First-principles data

RbCdZrF7 (space group Cmcm) by DFT (r2SCAN) → volume 16.1 Å³ per atom
MnTa3O6 (space group P63/mcm) by DFT (PBE) → volume 12.5 Å³ per atom
tetragonal Ta$_{2}$RuRhSb$_{2}$ (space group I$\bar{4}$2d) by DFT (PBE) → volume 19.8 Å³ per atom
monoclinic Si$_{2}$(CN$_{2}$)N$_{2}$ (space group Pc), spin-unpolarized by DFT (r2SCAN) → volume 12.9 Å³ per atom
rhombohedral La$_{5}$Mg$_{4}$Al (space group R$\bar{3}$m) by DFT (r2SCAN) → volume 30.5 Å³ per atom
rhombohedral GdLuO$_{3}$ (space group R$\bar{3}$) by DFT (PBE) → volume 14.7 Å³ per atom
Cs5CuSe3 (space group Pmm2) by DFT (PBE) → volume 51.5 Å³ per atom
tetragonal AuGaO$_{2}$ (space group I4$_{1}$/a) by r2SCAN+rVV10 → volume 13.8 Å³ per atom
tetragonal cobalt orthosilicate (Co$_{2}$SiO$_{4}$) (space group I$\bar{4}$2d) by r2SCAN+U → volume 11.5 Å³ per atom [experiment: Co2SiO4 (Pnma): volume = 10.57 Å³/atom (diffraction)]
monoclinic CaFe$_{2}$F$_{6}$ (space group C2/m) by r2SCAN+U → volume 13.5 Å³ per atom
tetragonal CaEu$_{2}$UN$_{4}$ (space group I4/mmm) by DFT (r2SCAN) → volume 15.7 Å³ per atom
rhombohedral Li$_{4}$Pb (space group R$\bar{3}$m) by DFT (r2SCAN) → volume 18.7 Å³ per atom
hexagonal dicalcium stannide (Ca$_{2}$Sn) (space group P$\bar{6}$2m) by DFT (r2SCAN) → volume 32.3 Å³ per atom
Na2Pd2O3 (space group P-1) by DFT (r2SCAN) → volume 12.6 Å³ per atom
tetragonal indium monofluoride (InF) (space group P4/nmm) by r2SCAN+U → volume 19.8 Å³ per atom
PdIn2I8 (space group C2/m) by optB86b-vdW → volume 41.1 Å³ per atom
monoclinic Na$_{2}$SnGe$_{2}$O$_{7}$ (space group C2/c) by DFT (r2SCAN) → volume 12.4 Å³ per atom
YB3 (space group Pbam) by DFT (PBE) → volume 11.5 Å³ per atom
monoclinic AgAu$_{3}$I$_{4}$ (space group C2/m) by HSE06+D3 → volume 31.2 Å³ per atom
tetragonal Ba$_{2}$CoSbO$_{6}$ (space group I4/mmm) by r2SCAN+U → volume 13.4 Å³ per atom
monoclinic Sc$_{2}$AlTe$_{2}$Br$_{5}$ (space group C2/m) by r2SCAN+D4 → volume 32.0 Å³ per atom
orthorhombic cadmium selenite (CdSeO$_{3}$) (space group Pnma) by DFT (PBE) → volume 14.3 Å³ per atom [experiment: volume = 13.43 Å³/atom (298 K, diffraction)]
Co3GaSnS2 (space group R-3m) by DFT (PBE) → volume 14.9 Å³ per atom
trigonal La$_{2}$NH$_{3}$ (space group P$\bar{3}$m1) by r2SCANh → volume 13.2 Å³ per atom